GaAl3O6 in R-3, #148, R-3 chemical order, 12% hetero-pairs by DFT (PBEsol) => calculated E_gap 4.81 eV [measured: GaAl3O6 (alloy, R-3c): band gap 7.88 eV (film, XPS energy-loss onset)]
anti-NiAs-type niobium(III) nitride, (0001)-plane biaxial strain: +2.4% by TPSS => calculated E_gap 0.00 eV [measured: unstrained NbN (δ, cubic, Fm-3m): band gap 0 eV (a metal, no gap)]